First-principles data

1. MgPbC₄N₄S₄ (space group I-4), in the unit cell of MgHgC₄N₄S₄: HSE06 calculated smallest direct gap 3.388 eV
2. In3AlP3Sb (space group Pmm2): HSE06 calculated band gap 1.2 eV
3. CoInO₄ (space group P2₁/c): HSE06 volume 10 Å³/atom
4. CdI2-type SiS2 (space group P-3m1), +1.5% biaxial strain in the (0001) plane: r2SCAN+D3(BJ) volume 19 Å³/atom; vs expt.: unstrained SiS2 (I-42d): volume = 21.34 Å³/atom (diffraction)
5. Ga3SnCN3 (space group Pm): r2SCAN+D3(BJ)-ATM volume 13 Å³/atom
6. NiPt (space group R-3m), on the lattice of RuPt: PBEsol+DMFT largest lasting moment of a d shell in the paramagnet 0.602 μB, largest instantaneous moment of a d shell 1.078 μB, mass enhancement of the quasiparticles 2.448
7. WTeCl4 (space group P-1): HSE06+D3(BJ) lowest optical phonon at the zone centre (negative if imaginary) 31.51 cm⁻¹
8. SrMgAu₂Si₂ (space group P-3m1): PBEsol density of states within about 0.2 eV of the Fermi level 0.350 states/eV per atom, shear modulus (Hill average) 40.79 GPa, Young's modulus (Hill average) 104.7 GPa, elastic constant C11 177.7 GPa, elastic constant C12 67.91 GPa, elastic constant C13 49.34 GPa
9. Bi₇SbSe₁₂ (space group Pm): HSE06+D3(BJ) mean electron effective mass 0.37 m_e
10. KErTe₂ (space group R-3m): LDA net magnetic moment 0.7 μB/atom
11. RhPt2Zn (space group C2/m): r2SCAN+rVV10+SOC volume 14 Å³/atom
12. KTlCu2BrCl3 (space group P1): HSE06 formation energy -1.1 eV/atom
13. SnZn₄Se₅ (space group I-4): MACE-MPA-0 (machine-learned potential) bulk modulus 46 GPa
14. HgAl₄Sb₄S (space group R3m): HSE06 calculated smallest direct gap 1.016 eV
15. Ga₃Al₂P₃Sb₂ (space group Imm2): PBEsol volume 23 Å³/atom
16. ZrHf₂SSe₅ (space group P3m1), P = 1.5 GPa: rSCAN calculated band gap 0.6 eV
17. NaAg₄I₅ (space group I4/mmm): PET-OMat-S (machine-learned potential) lowest optical phonon at the zone centre (negative if imaginary) 18.82 cm⁻¹
18. KBaHf₂O₆ (space group Fm-3m): r2SCAN calculated band gap 0.0 eV
19. TaV2C3 (space group P4/nmm): PBEsol density 9.185 g/cm³, mean distance to the nearest neighbour 2.054 Å, lattice constant a 3.016 Å, lattice constant c 12.67 Å, mean distance from the V site to its 6 nearest neighbours 2.109 Å
20. MgO (space group R-3m): BLYP energy relative to the rocksalt structure 61.24 meV/atom
21. BaBi₂O₄ (space group C2/m), P = 3 GPa: rVV10 (remark: without LO-TO splitting) highest zone-center phonon frequency 618 cm-1
22. Pd₃Al (space group I4/mmm): PBEsol formation energy -0.6 eV/atom
23. SnGe₄SSe₄ (space group R3m), ε_[0001] = -2%, uniaxial: LDA (remark: doubtful: it relaxed to a cell whose proportions differ from the given one's by over 8%) energy relative to the unstrained cell 1.450 meV/atom, uniaxial stress, positive in tension -1.065 GPa
24. TiV₂CN₂ (space group P-3m1): PBEsol lowest optical phonon at the zone centre (negative if imaginary) 179.8 cm⁻¹
25. Ag₂HgSnS₄ (space group I-42m): PET-MAD-S 1.6 (machine-learned potential) volume 25 Å³/atom
26. V₂Al₃ (space group P4/m), in the unit cell of Ti₂Al₃: HSE06 calculated band gap 0.0 eV
27. CaS₃ (space group Aea2): r2SCAN+D3(BJ)-ATM volume 22 Å³/atom
28. MgHg₂ZnSe₄ (space group R3m): PET-OMAD-S (machine-learned potential) volume 26 Å³/atom
29. Ga₄AlN₂As₃ (space group R3m): r2SCAN lowest optical phonon at the zone centre (negative if imaginary) 49.83 cm⁻¹
30. VNbO₄ (space group Cmm2): SevenNet-0 (machine-learned potential) volume 12 Å³/atom
31. TaWRu₄Ir₂ (space group C2/m): r2SCAN lattice constant a 9.463 Å, lattice constant b 5.452 Å, lattice constant c 5.461 Å, density 16.64 g/cm³, mean distance to the nearest neighbour 2.726 Å, β of the conventional cell 125.2 °
32. CaLaCuGa (space group F-43m): PBEsol+SOC density of states within about 0.2 eV of the Fermi level 0.700 states/eV per atom